Calculated properties

We ran vdW-DF-cx on NbRhSn (No. 216) and found that its volume per atom is 19.5 Å3/atom. Experimentally, it has a volume of 19.21 Å³/atom (diffraction). When RuPt2Li (P4/mmm) is calculated with optPBE-vdW, the near-Fermi-level density of states (DOS, window half-width ≈ 0.2 eV) is 1.053 states/eV per atom and the mean Fermi speed is 3.427 10⁵ m/s.